With SCAN, we obtain for MnGa4 [Im-3m] a maximum local spin moment of 1.900 μ_B. Experimentally, it has an ordered moment of 0.8 μB (for Mn, at 1.5 K, by neutron powder diffraction, on a polycrystal).
Calculations on the gallium aluminum nitride GaAlN$_2$ [P3m1] (-1% uniaxial strain along [1-100]) with LAK yield an atomic volume of 11.1 Å³/atom.
Calculations on LaScSi$_2$O$_7$ [C2] (at 4 GPa) with PBE0 yield a calculated lowest direct bandgap of 7.622 eV.
With revPBE, we obtain for a sheet of GeSb2SeTe3 (remark: doubtful) a valence band maximum below the vacuum level of 5.69 eV.
With SevenNet-l3i5 (machine-learned potential), we obtain for the hafnium niobium oxide Hf$_3$NbO$_8$ [Amm2] an arithmetic mean of the Voigt and Reuss shear moduli of 38.59 GPa, a VRH Young's modulus of 107.5 GPa, a polycrystalline Poisson's ratio ν (Hill average) of 0.393, an aggregate compressional wave velocity V$_P$ of 4.856 km/s, a transverse sound velocity v$_t$ of the polycrystalline aggregate of 2.041 km/s and a Debye temperature from elastic constants of 306.2 K.
Calculations on bcc antimony with DFT (LDA) yield a bulk modulus B of 69 GPa. When Sb (R-3m) is measured, the bulk modulus is 38 GPa (adiabatic, ultrasonics).
Calculations on intermetallic K$_2$Au$_3$ [Immm] with DFT (r2SCAN) yield a calculated band gap E$_g$ of 0.00 eV.
With MACE-MPA-0+D3(BJ) (machine-learned potential), we obtain for tetragonal bismuth oxychloride (+1.5% uniaxial strain along [110]) (remark: without LO-TO splitting) a highest Γ-point phonon frequency of 466 cm^-1.
With PBE+U, we obtain for the magnesium europium cadmium phosphide MgEu$_2$CdP$_3$ [C2/m] a cell parameter a of 16.05 Å, a b-axis lattice constant of 4.320 Å, a cell parameter along the c axis of 12.00 Å and a ∠(a, c) of the conventional cell of 126.5 deg.
Calculations on BaSrHfZrO$_6$ [P2/m] with DFT (r2SCAN) yield a calculated lowest direct bandgap of 4.118 eV.
Calculations on NbW2Mo2 [Cm] (+3.6% biaxial strain in the (001) plane) with DFT (r2SCAN) yield an atomic volume of 16.9 Å³/atom.
With GW (G₀W₀@PBEsol), we obtain for rutile germanium dioxide (-0.5% biaxial strain in the (001) plane) a calculated lowest direct bandgap of 3.735 eV. When unstrained GeO2 (rutile, P42/mnm) is measured, the band gap is 4.68 eV (10 K, optical absorption).
Calculations on fluorite-type PtAl2 [Fm-3m] (-1% biaxial strain in the (001) plane) with MACE-MPA-0 (machine-learned potential) (remark: without LO-TO splitting) yield a highest Γ-point phonon frequency of 292 cm^-1.
Calculations on tetragonal strontium hafnate [I4/mcm] with DFT (r2SCAN) yield a ΔE$_f$ of -3.75 eV/atom. In experiments on SrHfO3 (Pnma), the formation enthalpy is -426.26 kcal/mol (298 K).
Calculations on HfTi4S3Se7 [P3m1] (-2.4% biaxial strain in the (0001) plane) with r2SCAN+D3(BJ) yield an atomic volume of 20.9 Å³/atom.
With BLYP, we obtain for CoCuAl2 [P4/mmm] (remark: doubtful: it includes the strain energy of another functional's geometry) a ΔE$_f$ of -0.39 eV/atom.
With EAM (force field), we obtain for L10 NiFe (+1.6% uniaxial strain along [001], other dimensions held) a softest optical mode frequency at q = 0 (negative if unstable) of 188.2 cm^-1.
With DFT (PBE), we obtain for SnGeSeTe [R3m] (remark: doubtful) a directionally averaged hole effective mass (harmonic mean) of 0.167 mₑ.
Calculations on BaAl2SnO6 [R32] with DFT (r2SCAN) yield an atomic volume of 11.0 Å³/atom.
Calculations on the niobium sulfide Nb$_2$S$_5$ [I4/mmm] with WC (remark: without LO-TO splitting) yield a highest Γ-point phonon frequency of 512 cm^-1.
With DFT (r2SCAN), we obtain for intermetallic FeNiCdPb [P4mm] a net spin moment of 0.69 μB per atom.
Calculations on GeSi$_7$ [P$\bar{4}$3m] with DFT (PBE) yield an atomic volume of 20.9 Å³/atom.
With HSE06@PBE, we obtain for a sheet of Sb$_4$Se$_3$Te$_3$ (+3% biaxial strain in its plane) (remark: doubtful) a valence band maximum below the vacuum level of 5.35 eV.
Calculations on In$_2$S$_2$Se [Cc] with PET-MAD-S 1.6 (machine-learned potential) yield an arithmetic mean of the Voigt and Reuss shear moduli of 21.95 GPa, a VRH Young's modulus of 59.96 GPa, a polycrystalline Poisson's ratio ν (Hill average) of 0.366, an aggregate compressional wave velocity V$_P$ of 4.429 km/s, a transverse sound velocity v$_t$ of the polycrystalline aggregate of 2.037 km/s and a Debye temperature from elastic constants of 238.9 K.